DFT results

| Compound | Space group | Case | Functional | Remark | Result | observed |
|---|---|---|---|---|---|---|
| Fe-Pt compound Fe2Pt3 | I4/mmm | - | r2SCAN | - | theoretical VBM–CBM gap 0.0 eV | - |
| Hf-Ga compound HfGa7 | Fm-3m | - | OFR2 | - | ΔHf -0.1 eV per atom | - |
| BSe | Fmm2 | - | DD-RSH-CAM | - | theoretical minimum direct energy gap 4.398 eV | - |
| titanium molybdenum boride (Ti2MoB2) | P4/mbm | - | rev-vdW-DF2 | - | ΔHf -0.7 eV per atom | - |
| CuInSiSe4 | I-4 | on the lattice of CuGaSiSe4 | HSE06 | - | theoretical minimum direct energy gap 2.309 eV | - |
| rhombohedral double perovskite Ba2BiTaO6 | - | +1% biaxial strain in the (10-10) plane | r2SCAN | - | energy relative to the unstrained structure 0.298 meV atom⁻¹; direction-averaged in-plane stress σip (positive for tension) 1.178 GPa | - |
| ZnTe | P6422 | -1.6% uniaxial strain along [1-100] | PBEsol on HSE06 bands + spin-orbit coupling | - | spherically averaged electron mobility μn (300 K) 1134 cm² V⁻¹ s⁻¹; electron mobility along the stress direction at room temperature 1005 cm² V⁻¹ s⁻¹; average μe perpendicular to the stress direction at room temperature 1198 cm² V⁻¹ s⁻¹; one-third of the trace of the hole mobility tensor at room temperature 146.0 cm² V⁻¹ s⁻¹; μh along the stress axis at room temperature 50.72 cm² V⁻¹ s⁻¹; μp (⊥ stress, avg., 300 K) 193.7 cm² V⁻¹ s⁻¹ | unstrained ZnTe (F-43m): hole mobility 100 cm²/(V s) (298 K); unstrained ZnTe (zincblende, F-43m): electron mobility 340 cm²/(V s) (300 K) |
| cesium aluminum sulfide (CsAlS2) | Ama2 | - | PBEsol | without LO-TO splitting | highest phonon wavenumber at q = 0 (without LO–TO splitting) 521 1/cm | - |
| Ta-Nb compound Ta5Nb | P4/mmm | - | HSE12+SOC | - | density of states within about 0.2 eV of the Fermi energy 1.065 states/eV per atom | - |
| HgZn3S2Se2 | Amm2 | - | MGGAC | - | direction-averaged hole mass mh (harmonic mean) 0.405 mₑ | - |
| Ni5Si | C2/m | - | WC | - | net magnetization 0.0 μ_B/atom | - |
| hafnium oxide (HfO2) | Pmn21 | - | r2SCAN | - | average volume per atom 11 Å³ per atom | HfO2 (P21/c): volume 11.53 Å³/atom (diffraction) |